optB86b-vdW run on MgO (magnesium oxide), slab cut parallel to the (001) plane, thickness ≈ 10 Å finished: calculated minimum direct band gap = 3.485 eV
SCAN run on wurtzite magnesium telluride(10-10) surface, 15.8 Å thick layer finished: calculated minimum direct band gap = 2.984 eV; vs lab value: bulk MgTe (β, wurtzite, P63mc): band gap 3.49 eV (direct)
PBE run on rock-salt tin telluride (remark: doubtful: the gap is so narrow that the bands may be crossed or inverted) finished: calculated minimum direct band gap = 0.054 eV; vs lab value: band gap 0.18 eV (rock salt)
LDA run on BN in Fmm2, sheet, 5 layers finished: calculated minimum direct band gap = 4.285 eV; vs lab value: BN (hexagonal (layered), P63/mmc): smallest direct gap 6.42 eV (film, 300 K, photocurrent excitation spectroscopy)
HSE06 run on chalcostibite copper antimony disulfide finished: calculated minimum direct band gap = 1.661 eV; vs lab value: smallest direct gap 1.6 eV (300 K, optical absorption)
PBE+D3(BJ) run on MoW2S5Se in Cm, #8 finished: calculated minimum direct band gap = 1.438 eV
BLYP+D3(BJ) run on ZnSe (zinc selenide), (110) slab, 12.0 Å thick layer finished: calculated minimum direct band gap = 1.803 eV; vs lab value: bulk ZnSe (zincblende, F-43m): band gap 2.67 eV
PBEsol run on La2SbBi in R-3m, (11-20) surface, 4.6 Å film finished: calculated minimum direct band gap = 0.764 eV
PBE+D3(BJ) run on 6H-ZnS in P63mc finished: calculated minimum direct band gap = 2.348 eV; vs lab value: band gap 3.84 eV (6H)
HSE06@PBE run on wurtzite cadmium telluride(10-10) surface, 7.9 Å thick layer finished: calculated minimum direct band gap = 2.097 eV; vs lab value: CdTe (P63mc): band gap 1.47 eV (film, UV-Vis absorption)
LDA run on SnSeS in P1, #1 finished: calculated minimum direct band gap = 0.842 eV
PBE+D3 run on GaTeCl in Pnnm, #58, two-dimensional structure, 1L finished: calculated minimum direct band gap = 2.535 eV
PBE0@PBE run on CdZnTe2 in P3m1, (11-20) surface, 6.6 Å film finished: calculated minimum direct band gap = 3.378 eV
PBE run on MoCaS2Cl(100) surface in I-4m2, #119, 7.6 Å thick layer finished: calculated minimum direct band gap = 0.246 eV
PBE run on Ge2BiSbTe5(010) surface in Cm, #8, 12.3 Å thick layer finished: calculated minimum direct band gap = 0.693 eV
HSE06@PBE run on AlTaO4 in C2/m, (100) surface, 17.4 Å film finished: calculated minimum direct band gap = 5.848 eV